Simulation summary

According to vdW-DF-cx, Y4HfZrZn6 (space group C2/m, No. 12) has an energy of formation of -0.23 eV per atom.

In the lab, CdSe (P63mc) shows a formation enthalpy of -144 kJ/mol (at 298 K, from vapour pressures and emf measurements). At the r2SCAN meta-GGA level, CdSe (space group R3m, No. 160) shows an energy of formation of -0.76 eV per atom.

In the lab, CdSiAs2 (I-42d) shows a formation enthalpy of -74.5 kJ/mol, or -0.193 eV/atom. According to DFT-LDA, CdSiAs2 (space group P-4m2, No. 115) has an energy of formation of -0.01 eV per atom.

According to r2SCAN meta-GGA, Ca2Au (space group I4/mmm, No. 139) has an energy of formation of -0.59 eV per atom.

At the r2SCAN+rVV10 level, Co4Ti3Fe (space group Im-3m, No. 229) shows an energy of formation of -0.34 eV per atom.

According to rev-vdW-DF2, MgHfCuZn (space group F-43m, No. 216) has an energy of formation of -0.17 eV per atom.

In the lab, Ag2CdSnS4 (phase not stated) shows a formation enthalpy of -383.3 kJ/mol (298 K). According to DFT-LDA, Ag2CdSnS4 (space group I-42m) has an energy of formation of -0.40 eV per atom.

According to HSE06 hybrid DFT, ordered AlP0.75As0.25 (space group P-4m2, No. 115) has an energy of formation of -0.70 eV per atom.

Experiment gives Al4CO4 (phase not stated) a formation enthalpy of -557.8 kcal/mol (298 K, critically assessed value). At the DFT (PBEsol) level, Al4CO4 (space group I-4, No. 82) shows an energy of formation of -2.23 eV per atom.

According to PET-OMat-S (machine-learned potential), NiPd5Ag2 (space group P2/m, No. 10) has an energy of formation of 0.00 eV per atom.

According to HSE06 hybrid DFT, NbCoSi (space group P-62m, No. 189) (remark: doubtful: it includes the strain energy of another functional's geometry) has an energy of formation of -0.47 eV per atom.

At the DFT-LDA level, CuCd2AlSe4 (space group I-42m, No. 121) (remark: doubtful: it includes the strain energy of another functional's geometry) shows an energy of formation of -0.55 eV per atom.

Experimentally, ZnGeP2 (I-42d) has a formation enthalpy of -96.7 kJ/mol. At the PET-OMat-S (machine-learned potential) level, chalcopyrite ZnGeP2 (space group I-42d) shows an energy of formation of -0.23 eV per atom.

According to r2SCAN+rVV10, ZrMoSi2 (space group Pmc2_1, No. 26) has an energy of formation of -0.52 eV per atom.

According to HSE06 hybrid DFT, ordered NbMo0.5W0.5 (space group Ama2, No. 40) has an energy of formation of 0.07 eV per atom.

At the HSE06 hybrid DFT level, calcite LuBO3 (space group R-3c, No. 167) (remark: doubtful: it includes the strain energy of another functional's geometry) shows an energy of formation of -3.24 eV per atom.

According to r2SCAN+rVV10, Sr2AgAuPd2Si4 (space group C222) has an energy of formation of -0.59 eV per atom.

At the N12 level, Sr2ScSbO6 (space group R-3, No. 148) (remark: doubtful: it includes the strain energy of another functional's geometry) shows an energy of formation of -2.68 eV per atom.

At the DFT (PBEsol) level, TiMnRhGe (space group F-43m, No. 216) shows an energy of formation of -0.62 eV per atom.

According to rVV10, Ti2SiN (space group R-3m) has an energy of formation of -1.07 eV per atom.

According to PET-OMat-S (machine-learned potential), MnCo3 (space group Pm-3m, No. 221) has an energy of formation of 0.04 eV per atom.

At the OFR2 level, RhCu2Zn4 (space group I4/mmm, No. 139) shows an energy of formation of -0.20 eV per atom.

At the SevenNet-0 (machine-learned potential) level, Nb2Tl (space group I4/mmm) shows an energy of formation of 0.26 eV per atom.

At the OFR2 level, Ba2CrTaSO5 (space group I4mm, No. 107) (remark: not the ground state) shows an energy of formation of -2.58 eV per atom.